Calculated properties

r2SCAN predicts that a neutral S vacancy in Ti2S3 (P-31c) (40-atom cell, Ti-rich) (remark: doubtful: it includes the strain energy of another functional's geometry) has a formation energy of 1.02 eV.
SevenNet-l3i5 (machine-learned potential) gives HgI<sub>2</sub>Mg (R-3m, #166) (remark: doubtful: it relaxed to a cell whose proportions differ from the given one's by over 8%) a volume of 48.3 Å³/atom.
HSE06 predicts that a (001) slab of Co<sub>3</sub>Ni<sub>2</sub>Pt (with a thickness of about 10 Å) (remark: doubtful: the run may have ended in a false, metastable or unconverged electronic or spin state) has a density of states within about 0.2 eV of the Fermi level of 0.317 states/eV per atom, a spin polarisation near the Fermi level of -17.10 % and a largest spin moment on one atom of 2.222 μB.
Experiment gives Li2CN2 (I4/mmm) a volume of 11.78 Å³/atom (diffraction). PET-OMAD-S (machine-learned potential) predicts that Li2CN2 (I4/mmm) has a volume of 11.6 Å³/atom.
mBEEF gives the AsS<sub>2</sub>Y<sub>3</sub> (1 0 0) surface (Immm, #71) (d<sub>slab</sub> = 3.9 Å) (remark: doubtful: it includes the strain energy of another functional's geometry) a surface energy of 1.06 J/m2.
When BaCrO4 (Pnma) is measured, the volume is 15.38 Å³/atom (diffraction). AM05 gives BaCrO4 (I41/amd) a volume of 17.7 Å³/atom.
r2SCAN gives Sc6Zr2O (C2/m) a lattice constant a of 11.74 Å, a lattice constant b of 3.219 Å, a lattice constant c of 10.15 Å, a density of 4.053 g/cm³, a mean distance to the nearest neighbour of 2.575 Å and a β of the conventional cell of 90.40 °.
LDA predicts that BaSr (P6<sub>3</sub>/mmc, #194) has a density of states within about 0.4 eV of the Fermi level of 1.583 states/eV per atom.
r2SCAN+SOC gives Sb<sub>5</sub>Ti<sub>10</sub>Zn (C2, #5) (remark: doubtful: the average over energy may be far from the value at the Fermi level itself, and can even change the other way) a density of states within about 0.4 eV of the Fermi level of 0.838 states/eV per atom.
HISS gives a S dopant on a Se site (SSe) (site 2 of 5) in a sheet of Mo<sub>3</sub>Se<sub>10</sub>W<sub>2</sub> (1/20 substitution) (remark: doubtful) an ionization potential of 5.83 eV.
HSE06 gives a neutral O vacancy defect (VO) in La<sub>3</sub>O<sub>6</sub>Y (P-6m2, #187) (periodic cell with 30 atoms) (remark: doubtful: the moment doesn't fit the electron count, so bands are partly filled on this k-mesh) a theoretical widest gap near the Fermi level of 2.061 eV, a theoretical gap between filled and empty levels of 0.000 eV, a net spin moment of the cell of 1 μB and a largest spin moment on one atom of 0.041 μB.
PBEsol gives a Rh substitutional (RhCo) in beta-cobalt (1/27 substitution) a density of states within about 0.4 eV of the Fermi level of 1.142 states/eV per atom, a spin polarisation near the Fermi level of -58.66 %, a net spin moment of the cell of 43.72 μB and a largest spin moment on one atom of 1.723 μB.
PBEsol predicts that Br substituting for F in a sheet of CuF3 (1 in 24) (remark: doubtful) has an electron affinity of 8.51 eV.
HSE06 predicts that the (11-20) surface of SrMgIrO6 (P312) (10.4 Å film) (remark: doubtful: it includes the strain energy of another functional's geometry) has a surface energy of -0.22 J/m2.
PBEsol gives Co<sub>8</sub>NiPt<sub>3</sub>W<sub>4</sub> (I4/mmm, #139) a formation energy of -0.08 eV/atom.
PBEsol predicts that NbO<sub>4</sub>Sr<sub>2</sub> (I4/mmm, #139) has a density of states within about 0.2 eV of the Fermi level of 0.398 states/eV per atom, a shear modulus (Hill average) of 63.92 GPa, a Young's modulus (Hill average) of 166.4 GPa, an elastic constant C11 of 272.3 GPa, an elastic constant C12 of 51.54 GPa and an elastic constant C13 of 92.20 GPa.
PBEsol predicts that Hg<sub>3</sub>Se<sub>2</sub>Te<sub>3</sub>Zn<sub>2</sub> (Cm, #8) has a theoretical band gap of 0.00 eV.
HSE06@PBE predicts that the tetragonal cesium perrhenate (0 0 1) surface (I4<sub>1</sub>/amd, #141) (d<sub>slab</sub> = 7.3 Å) has an ionization potential of 8.41 eV.
LDA predicts that the CdS<sub>2</sub>Te<sub>3</sub>Zn<sub>4</sub> (11-20) surface (R3m, #160) (d<sub>slab</sub> = 8.3 Å) has an electron affinity of 4.13 eV.
TM gives a neutral Ta vacancy defect (VTa) in MoTa<sub>2</sub>W<sub>5</sub> (Pbam, #55) (supercell size: 32 atoms, reference: pure elements) (remark: doubtful: it includes the strain energy of another functional's geometry) a formation energy of 5.42 eV.
PET-OMat-S (machine-learned potential) predicts that Al<sub>4</sub>Co<sub>6</sub>CuNi (I4/mmm, #139) has a formation energy of -0.30 eV/atom.
r2SCAN gives Na2RuF6 (P-31m) (remark: doubtful: the run may have ended in a false, metastable or unconverged electronic or spin state) a density of states within about 0.4 eV of the Fermi level of 0.341 states/eV per atom.
HSE06 gives an Ag dopant on a Pd site (AgPd) (next to 12 Pd) in MnPd<sub>7</sub> (Fm-3m, #225) (1/28 substitution) (remark: not the ground state) a density of states within about 0.4 eV of the Fermi level of 0.510 states/eV per atom, a spin polarisation near the Fermi level of -63.22 %, a net spin moment of the cell of 27.34 μB and a largest spin moment on one atom of 4.521 μB.
r2SCAN+SOC gives the In<sub>5</sub>TiZr<sub>4</sub> (1 1 0) surface (P4/mmm, #123) (d<sub>slab</sub> = 6.5 Å) a theoretical band gap of 0.00 eV.